Simulation summary

LuCuSi in P63/mmc
functional: WC
near-Fermi-level density of states (DOS, window half-width ≈ 0.4 eV): 0.402 states/eV per atom

tetragonal intermetallic W<sub>2</sub>Pt<sub>2</sub>AlCu in P4mm, (1+1) SL
functional: MN15-L
near-Fermi-level density of states (DOS, window half-width ≈ 0.4 eV): 0.541 states/eV per atom

orthorhombic Mo<sub>2</sub>PSi in Pmc2<sub>1</sub>, (1+1) SL
functional: r2SCAN
remark: doubtful: the average over energy may be far from the value at the Fermi level itself, and can even change the other way
near-Fermi-level density of states (DOS, window half-width ≈ 0.4 eV): 0.489 states/eV per atom

trigonal S<sub>5</sub>Se<sub>2</sub>TeZr<sub>4</sub> in P3m1
functional: rev-vdW-DF2
near-Fermi-level density of states (DOS, window half-width ≈ 0.4 eV): 0.244 states/eV per atom

Ca2Co2SnSi in P21/m, 2 + 2 superlattice
functional: PBEsol
near-Fermi-level density of states (DOS, window half-width ≈ 0.4 eV): 0.775 states/eV per atom

Mn2CoGa in F-43m
functional: r2SCAN
remark: doubtful: the run may have ended in a false, metastable or unconverged electronic or spin state
near-Fermi-level density of states (DOS, window half-width ≈ 0.4 eV): 0.419 states/eV per atom
spin polarization P close to the Fermi level: 4.31 %
largest on-site spin moment: 3.636 μ_B

tetragonal Sr<sub>2</sub>Pd<sub>4</sub>ZnGe<sub>3</sub> (strontium palladium zinc germanide) in P-4m2
functional: PBEsol+SOC
near-Fermi-level density of states (DOS, window half-width ≈ 0.4 eV): 0.526 states/eV per atom

monoclinic intermetallic BaSrAg<sub>4</sub>Al<sub>2</sub> in C2/m, (2+2) SL
functional: WC
near-Fermi-level density of states (DOS, window half-width ≈ 0.4 eV): 0.557 states/eV per atom

rhombohedral intermetallic Nb<sub>3</sub>Ti<sub>2</sub>Mo<sub>2</sub> in R-3m
functional: HSE06
near-Fermi-level density of states (DOS, window half-width ≈ 0.4 eV): 0.856 states/eV per atom

orthorhombic CoIrMo<sub>2</sub>Rh<sub>2</sub>Ta<sub>2</sub> in Pmmm, (1+1) SL
functional: r²SCAN+rVV10
near-Fermi-level density of states (DOS, window half-width ≈ 0.4 eV): 0.761 states/eV per atom

hexagonal CHfSeZr in P-6m2
functional: r2SCAN
near-Fermi-level density of states (DOS, window half-width ≈ 0.4 eV): 0.213 states/eV per atom

orthorhombic intermetallic PtPdNiAl in Pmmm
functional: LDA
near-Fermi-level density of states (DOS, window half-width ≈ 0.4 eV): 0.892 states/eV per atom
spin polarization P close to the Fermi level: -7.20 %
largest on-site spin moment: 0.141 μ_B

hexagonal intermetallic PuGa<sub>2</sub> in P6/mmm
functional: vdW-DF-cx
near-Fermi-level density of states (DOS, window half-width ≈ 0.4 eV): 1.931 states/eV per atom
spin polarization P close to the Fermi level: 69.36 %
largest on-site spin moment: 5.214 μ_B

orthorhombic CrN (chromium nitride) in Pnma
functional: LAK
near-Fermi-level density of states (DOS, window half-width ≈ 0.4 eV): 0.603 states/eV per atom

orthorhombic intermetallic Pd<sub>4</sub>Ag<sub>2</sub>ZnHg in Pmmm, (3+3) SL
functional: SOGGA11
near-Fermi-level density of states (DOS, window half-width ≈ 0.4 eV): 0.276 states/eV per atom

orthorhombic FeCoZnSi (iron cobalt zinc silicide) in Pmma, (2+2) SL
functional: r2SCAN
near-Fermi-level density of states (DOS, window half-width ≈ 0.4 eV): 0.653 states/eV per atom
spin polarization P close to the Fermi level: -33.83 %
largest on-site spin moment: 2.123 μ_B

monoclinic S<sub>5</sub>Se<sub>3</sub>Ti<sub>2</sub>W<sub>2</sub> in Cm
functional: rev-vdW-DF2
near-Fermi-level density of states (DOS, window half-width ≈ 0.4 eV): 0.555 states/eV per atom

Fe2B in I4/mcm
functional: r2SCAN
near-Fermi-level density of states (DOS, window half-width ≈ 0.4 eV): 0.490 states/eV per atom
spin polarization P close to the Fermi level: -33.88 %
largest on-site spin moment: 2.324 μ_B
experiment: ordered moment 1.9 μB (tetragonal CuAl2-type, for Fe)

orthorhombic intermetallic ScNiGa in Imma
functional: HISS
near-Fermi-level density of states (DOS, window half-width ≈ 0.4 eV): 0.403 states/eV per atom

monoclinic Cl<sub>2</sub>HfI<sub>4</sub>Zr in C2, (1+1) SL
functional: r²SCAN+rVV10
remark: doubtful: the cell's symmetry or starting geometry may have kept it from a lower structure
near-Fermi-level density of states (DOS, window half-width ≈ 0.4 eV): 0.430 states/eV per atom

Nb6AlSb in F4132, 2 + 2 superlattice
functional: PBEsol
near-Fermi-level density of states (DOS, window half-width ≈ 0.4 eV): 1.152 states/eV per atom

tetragonal intermetallic PtAuNiGa in P4/mmm, (2+2) SL
functional: rMGGAC
remark: doubtful
near-Fermi-level density of states (DOS, window half-width ≈ 0.4 eV): 0.673 states/eV per atom

α-Cr
functional: BEEF-vdW
near-Fermi-level density of states (DOS, window half-width ≈ 0.4 eV): 0.823 states/eV per atom

monoclinic intermetallic PdAuIn<sub>3</sub> in P2/c, (2+2) SL
functional: PBEsol
near-Fermi-level density of states (DOS, window half-width ≈ 0.4 eV): 0.296 states/eV per atom